Computed values

formula	symmetry	functional	remark	result	measured
PSe4Sm	#2	HSE06	4f levels left out	calculated least direct gap 2.05 eV	-
BaGeV2O8	P-3	HSE06	-	calculated least direct gap 4.93 eV; calculated band gap with spin-orbit coupling 4.80 eV	-
Ga5I6Na	#12	r²SCAN+rVV10	-	calculated least direct gap 1.84 eV; calculated band gap with spin-orbit coupling 1.80 eV	-
Na5AgF6	C2/m	HSE06	-	calculated least direct gap 4.82 eV; calculated band gap with spin-orbit coupling 4.73 eV	-
C14H20N2O	#2	HSE06	-	calculated least direct gap 5.33 eV; calculated band gap with spin-orbit coupling 5.23 eV	-
AgF3Hg	#161	r2SCAN	-	calculated least direct gap 0.33 eV; calculated band gap with spin-orbit coupling 0.17 eV	-
Cl6InTlZn	#149	HSE06	-	calculated least direct gap 4.29 eV; calculated band gap with spin-orbit coupling 4.10 eV; calculated least direct gap with spin-orbit coupling 4.14 eV	-
Ga2SeTe2	#9	HSE06	-	calculated least direct gap 1.45 eV; calculated band gap with spin-orbit coupling 1.33 eV; calculated least direct gap with spin-orbit coupling 1.33 eV	Ga2SeTe2 (defect zincblende with ordered vacancy planes, F-43m): band gap = 1.22 eV (optical transmission and reflectance)
Cr(SH)S	Pnma	HSE06	-	calculated least direct gap 1.83 eV	-
BiBrCsF3	#12	r2SCAN	-	calculated least direct gap 4.52 eV; calculated band gap with spin-orbit coupling 3.55 eV	-
F4FeSn	#2	r²SCAN+U	-	calculated least direct gap 2.50 eV; calculated band gap with spin-orbit coupling 2.48 eV	-
AsCa2MgP	#36	HSE06	-	calculated least direct gap 2.24 eV; calculated band gap with spin-orbit coupling 1.99 eV	-
BiGaO5Sr	#15	GW (G₀W₀@r²SCAN)	-	calculated least direct gap 2.94 eV; quasiparticle weight at valence top 0.72; quasiparticle weight at conduction bottom 0.78; calculated band gap with spin-orbit coupling 2.84 eV; calculated least direct gap with spin-orbit coupling 2.97 eV	-
scheelite-type DyO4V	-	HSE06	4f levels left out	calculated least direct gap 4.36 eV	DyO4V (I41/amd): band gap = 3.65 eV (powder, diffuse reflectance)
Ruddlesden-Popper Sr3Cr2O7	I4/mmm	HSE06	-	calculated least direct gap 2.25 eV	-
C22H27Cl2NPb	#5	r²SCAN+rVV10	-	calculated least direct gap 4.41 eV; calculated band gap with spin-orbit coupling 4.31 eV	-
SnGeS2	Pmc21	HSE06	-	calculated least direct gap 1.74 eV; calculated band gap with spin-orbit coupling 1.28 eV; calculated least direct gap with spin-orbit coupling 1.72 eV	-
BeCl4CsLi	#11	r²SCAN+rVV10	-	calculated least direct gap 6.15 eV	-
Na6O25Se2W6	#5	HSE06	-	calculated least direct gap 3.51 eV; calculated band gap with spin-orbit coupling 3.38 eV; calculated least direct gap with spin-orbit coupling 3.39 eV	-
GaAlSb2	P-4m2	GW (G₀W₀@r²SCAN)	-	calculated least direct gap 1.43 eV; quasiparticle weight at valence top 0.77; quasiparticle weight at conduction bottom 0.78; calculated band gap with spin-orbit coupling 1.05 eV; calculated least direct gap with spin-orbit coupling 1.22 eV	-
AgO4STl	#173	r2SCAN	-	calculated least direct gap 3.53 eV; calculated band gap with spin-orbit coupling 3.35 eV	-
Ba7F34Sc7	#12	HSE06	-	calculated least direct gap 0.65 eV	-
RaAs3	C2/m	HSE06	-	calculated least direct gap 0.33 eV; calculated band gap with spin-orbit coupling 0.16 eV; calculated least direct gap with spin-orbit coupling 0.33 eV	-
C8H6ClF3N2O4	#2	HSE06	-	calculated least direct gap 4.25 eV; calculated band gap with spin-orbit coupling 4.25 eV	-
C9H15GdO12	#9	HSE06	-	calculated least direct gap 4.20 eV	-
LaICl2	P21/m	HSE06	-	calculated least direct gap 4.08 eV; calculated band gap with spin-orbit coupling 3.83 eV; calculated least direct gap with spin-orbit coupling 3.83 eV	-
Br4KNaRb2	#10	HSE06	-	calculated least direct gap 5.41 eV; calculated band gap with spin-orbit coupling 5.23 eV; calculated least direct gap with spin-orbit coupling 5.23 eV	-
AmF6KNa	#2	r2SCAN	-	calculated least direct gap 0.79 eV; calculated band gap with spin-orbit coupling 0.72 eV	-
HfK2Ni2Se4	#2	r2SCAN	-	calculated least direct gap 0.18 eV; calculated band gap with spin-orbit coupling 0.18 eV	-
C6H8KN5O2	#15	HSE06	-	calculated least direct gap 4.76 eV; calculated band gap with spin-orbit coupling 4.75 eV	-
AsBaLi2P	#107	HSE06	-	calculated least direct gap 1.01 eV; calculated band gap with spin-orbit coupling 0.81 eV	-
MgNi(TeO3)2	C2/c	HSE06	-	calculated least direct gap 3.90 eV; calculated band gap with spin-orbit coupling 3.79 eV	-